According to LDA, AlCo₂Ti in P4/mmm has a total magnetic moment per atom of 0.00 Bohr magnetons per atom. As measured, AlCo2Ti (Heusler) has a saturation moment per atom of 0.185 μB. At the vdW-DF2 level, PtSbS₃ in C2/m shows a near-Fermi-level density of states (DOS, window half-width ≈ 0.2 eV) of 0.330 states/eV per atom. According to PBEsol, ScFeLa₂O₆ in P4/mmm (at 10 GPa) has a cell parameter a of 3.875 Å, a lattice parameter c of 7.627 Å, a density of 6.883 g cm⁻³, a ⟨dNN⟩ of 2.048 Å, a shortest Fe–neighbor distance in the first coordination shell of 1.818 Å and a maximum first-shell bond length around iron of 1.937 Å. At the PBE+U level, Na2Ti7Mn2O19 in C2/m shows an enthalpy of formation of -2.99 eV/atom. According to r2SCAN, Pb₂SbTaO₆ in Amm2 (remark: doubtful: it includes the strain energy of another functional's geometry) has an enthalpy of formation of -1.87 eV/atom. According to PBE, Mg2TiSiO6 in R3 has a cell parameter a of 4.962 Å, a lattice parameter c of 13.71 Å, a density of 3.760 g cm⁻³, a ⟨dNN⟩ of 1.872 Å, a shortest Ti–neighbor distance in the first coordination shell of 1.900 Å and a maximum first-shell bond length around titanium of 2.066 Å. According to SevenNet-0 (machine-learned potential), Al₉Co₂ in P2₁/c has an atomic volume of 15.0 Å³ per atom. At the rigid-ion Morse (force field) level, Ti₃ZrO₈ in C222 (+0.8% biaxial strain in the (010) plane) shows a strain energy Es of 1.574 meV per atom and a mean in-plane normal stress in the tension-positive convention of 2.575 GPa. According to PET-OMAD-S (machine-learned potential), silicon carbide in Pmma (at 8 GPa) has an atomic volume of 10.1 Å³ per atom. In the lab, SiC (R3m) at ambient pressure shows a volume of 10.33 Å³/atom (diffraction). At the MACE-MPA-0 (machine-learned potential) level, Zr2HfTiO8 in Immm shows an atomic volume of 12.5 Å³ per atom. According to PET-OMat-S (machine-learned potential), Ni₃CoGe₂Si₂ in Pm has a lowest zone-center optical phonon frequency (negative if imaginary) of 124.3 1/cm. At the PET-OMat-S (machine-learned potential) level, BiNaGe₂P₄ in I4̄ shows an elastic tensor component C11 of 99.44 GPa, an elastic tensor component C12 of 44.06 GPa, an elastic tensor component C13 of 37.39 GPa, an elastic tensor component C33 of 33.45 GPa and an elastic tensor component C44 of 27.58 GPa. According to PBE, Al₃Co₁₄Pr₂ in R3̄m has an atomic volume of 13.4 Å³ per atom. At the PBE level, MnP-type PtGe in Pnma shows a near-Fermi-level density of states (DOS, window half-width ≈ 0.2 eV) of 0.240 states/eV per atom. At the CHGNet 0.3.0 (machine-learned potential) level, Ni₄FeLa in P6̄m2 (+1.2% biaxial strain in the (11-20) plane) shows a strain energy Es of 2.048 meV per atom and a mean in-plane normal stress in the tension-positive convention of 1.933 GPa. At the PBEsol level, zinc blende SiGe in F4̄3m (remark: doubtful: it includes the strain energy of another functional's geometry) shows an enthalpy of formation of 0.02 eV/atom. At the PBEsol level, PtIrSi2 in Pmn21 (+1% biaxial strain in the (001) plane) shows a maximum first-shell bond length around platinum of 2.973 Å and a strain perpendicular to the (001) plane of -0.880 %. According to rev-vdW-DF2, NbPBr in P6̄m2 has a near-Fermi-level density of states (DOS, window half-width ≈ 0.2 eV) of 0.454 states/eV per atom. At the PBE level, VNbCB in R3m (+2% uniaxial strain along [0001]) shows an atomic volume of 10.7 Å³ per atom. According to PET-OMat-S (machine-learned potential), copper chromium disulfide in R3m (+3% biaxial strain in the (0001) plane) has an atomic volume of 17.2 Å³ per atom. Experimentally, unstrained CuCrS2 (R3m) has a volume of 16.20 Å³/atom (4 K, diffraction). According to PBE, titanium dioxide in P3₁21 (+0.5% uniaxial strain along [0001]) has an average transverse strain of -0.214 %. According to PBEsol, ZnBe₃O₃Se in Pm (+0.75% uniaxial strain along [100]) has a strain energy Es of 0.239 meV per atom and a uniaxial normal stress (compression negative) of 1.060 GPa. At the PBE+U level, V₂Ti₂Bi₂O₁₁ in P1 shows a cell parameter a of 3.855 Å, a unit cell dimension b of 7.599 Å and a lattice parameter c of 7.749 Å. According to PBEsol, TiNbO4 in Cmmm (+2.25% shear strain between [001] and [010]) has a ⟨dNN⟩ of 1.983 Å, a shortest Ti–neighbor distance in the first coordination shell of 1.970 Å and a maximum first-shell bond length around titanium of 1.989 Å. At the HSE06@PBE level, lithium tantalate in Pnma shows a theoretical bandgap energy of 4.48 eV. In experiments on LiTaO3 (R3c), the band gap is 4.8 eV. According to PBE, iron trigallide in P4₂/mnm (+3% biaxial strain in the (001) plane, other dimensions held) has a mean in-plane normal stress in the tension-positive convention of 6.489 GPa. At the MACE-MPA-0 (machine-learned potential) level, ZnHgSSe in R3m shows an elastic tensor component C44 of 16.07 GPa, a VRH Poisson's ratio of 0.337, a speed of sound (longitudinal, polycrystalline) of 3.555 km s⁻¹, a polycrystalline transverse sound velocity of 1.762 km s⁻¹ and a Debye temperature (elastic) of 200.5 K. According to PBEsol, MoTiBa₂O₆ in P4/mmm (-2.4% uniaxial strain along [110]) has an average transverse strain of 0.660 %. At the LDA level, molybdenum sulfide selenide in C2/m (-1% biaxial strain in the (100) plane) shows an atomic volume of 18.1 Å³ per atom. At the LDA level, Pt₂S₃Se in P3m1 (remark: without LO-TO splitting) shows a maximum zone-center phonon frequency (no LO-TO splitting) of 341 1/cm. According to PBEsol, B1 potassium fluoride (+2% uniaxial strain along [001]) (remark: doubtful) has a direction-averaged hole mass mh (harmonic mean) of 2.622 mₑ. At the PBEsol level, HfSn3O8 in C2/m shows an atomic volume of 12.3 Å³ per atom.